DFT results

With PBEsol, we obtain for the cadmium mercury oxide CdHgO₂ [No. 156] a density of 8.497 g/cm³, a mean distance to the nearest neighbour of 2.213 Å, a lattice constant a of 3.704 Å, a lattice constant c of 5.674 Å and a mean distance from the Cd site to its 4 nearest neighbours of 2.205 Å.
With MACE-MPA-0 (machine-learned potential), we obtain for Zr₂Ru₂AsP [No. 174] (remark: without LO-TO splitting) a highest zone-center phonon frequency of 318 cm⁻¹.
With SevenNet-0 (machine-learned potential), we obtain for the indium gallium aluminum oxide InGa₂AlO₆ [No. 146] a shear modulus (Hill average) of 72.79 GPa, a Young's modulus (Hill average) of 192.7 GPa, an elastic constant C11 of 318.2 GPa, an elastic constant C12 of 155.2 GPa, an elastic constant C13 of 108.4 GPa and an elastic constant C33 of 275.1 GPa.
With PBE, we obtain for hafnium(III) nitride (HfN) [No. 194] (ε_[0001] = +2.4%, uniaxial) a density of states within about 0.2 eV of the Fermi level of 0.285 states/eV per atom, an energy relative to the unstrained cell of 10.55 meV/atom and a uniaxial stress, positive in tension of 11.69 GPa.
With HSE06@PBE, we obtain for In4GaP4As [Cm] (+2% biaxial strain in the (001) plane) (remark: doubtful: the k-mesh, or the interpolation on it, may be too coarse) a calculated band gap of 1.04 eV.
With r2SCAN, we obtain for TiMoS₂Te₂ [No. 187] ((0001) in-plane biaxial strain of +1%) a density of states within about 0.2 eV of the Fermi level of 0.681 states/eV per atom.
Calculations on tetragonal zirconium(IV) oxide (under biaxial strain of -4.5% in the (100) plane, other dimensions fixed) with PET-MAD-S 1.6 (machine-learned potential) yield an energy relative to the unstrained cell of 62.09 meV/atom and a mean in-plane stress, positive in tension of -21.93 GPa.
Calculations on In₃GaSbAs₃ [No. 25] with MACE-MPA-0 (machine-learned potential) (remark: without LO-TO splitting) yield a highest zone-center phonon frequency of 215 cm⁻¹.
Calculations on the Fe-Co-Ni compound Fe₄CoNi₃ [No. 99] ((100) in-plane biaxial strain of -1.2%) with revPBE yield a net magnetic moment of 1.68 μB per atom.
With GLLB-SC, we obtain for SiO2 [Ima2] (+0.8% biaxial strain in the (001) plane) (remark: doubtful) a hole mass (harmonic mean over directions) of 4.776 m_e.
Calculations on Ca2SbH [P-6m2] (at 6 GPa) with optB88-vdW yield a mean electron effective mass of 1.11 electron masses.
With GFN1-xTB (tight binding), we obtain for In₂PAs [No. 115] ((100) in-plane biaxial strain of -1%) a lowest optical phonon at the zone centre (negative if imaginary) of 27.88 cm⁻¹.
With r2SCAN, we obtain for the magnesium zinc titanium oxide MgZnTi₂O₆ [No. 8] a mean electron effective mass of 1.48 electron masses.
With PBEsol, we obtain for WC₂SiO₈ [No. 6] a volume of 10.9 Å³ per atom.
With optB88-vdW, we obtain for SrSc2HfO6 [Imm2] (at 16 GPa) a hole mass (harmonic mean over directions) of 1.101 m_e.
Calculations on the hafnium titanium vanadium oxide HfTi₂VO₈ [No. 6] with PBEsol yield a formation energy of -2.99 eV per atom.
With PBE0@PBE, we obtain for SnGe7Te8 [Cm] a calculated smallest direct gap of 1.405 eV.
Calculations on TiSi₃O₈ [No. 187] (ordering with P6̄m2 symmetry, 30% of pairs unlike) with PBEsol yield a formation energy of -2.86 eV per atom.
With SCAN, we obtain for the scandium gallium nitride ScGaN₂ [No. 156] a hole mass (harmonic mean over directions) of 2.602 m_e.
Calculations on the Au-Bi compound AuBi₂ [No. 191] with PBE yield a formation energy of 0.21 eV per atom.
With PBEsol, we obtain for a sheet of NbMoTe4 (+0.5% biaxial strain in its plane) a density of states within about 0.2 eV of the Fermi level of 0.378 states/eV per atom.
Calculations on scandium sesquioxide (Sc₂O₃) [No. 60] with PBEsol yield a bulk modulus of 191 GPa. As measured, Sc2O3 (Ia-3) has a bulk modulus of 189 GPa (powder, equation of state).
With LAK, we obtain for Zr10Al3Sb3 [P-62m] a density of states within about 0.4 eV of the Fermi level of 0.535 states/eV per atom.
Calculations on PtIrGeSi [No. 6] with SevenNet-l3i5 (machine-learned potential) (remark: without LO-TO splitting) yield a highest zone-center phonon frequency of 362 cm⁻¹.
Calculations on LiF₂H [No. 166] with SevenNet-l3i5 (machine-learned potential) yield a volume of 8.9 Å³ per atom.
Calculations on In₃GaSe₂S₂ [No. 156] ((0001) in-plane biaxial strain of +3%) with LDA yield an energy relative to the unstrained cell of 11.78 meV/atom and a mean in-plane stress, positive in tension of 2.389 GPa.
Calculations on SnZr2CGe2 [P3m1] with RPBE yield a density of states within about 0.2 eV of the Fermi level of 0.550 states/eV per atom.
Calculations on Cu2AlGaS4 [I-4] with PBEsol yield a calculated smallest direct gap of 1.260 eV.
With LDA, we obtain for Zr2CN [P-3m1] a calculated band gap of 0.00 eV.
Calculations on the zirconium titanium nitride Zr₃TiN₄ [No. 221] with PET-OMat-S (machine-learned potential) yield a longitudinal speed of sound in a polycrystal of 7.827 km/s, a transverse speed of sound in a polycrystal of 4.389 km/s and an elastic Debye temperature of 642.2 K.
With SevenNet-l3i5 (machine-learned potential), we obtain for ZrSi₂Ge₃ [No. 119] a volume of 23.5 Å³ per atom.
With LDA, we obtain for the indium aluminum phosphide InAlP₂ [No. 115] ((001) in-plane biaxial strain of -0.8%) a lowest optical phonon at the zone centre (negative if imaginary) of 96.91 cm⁻¹.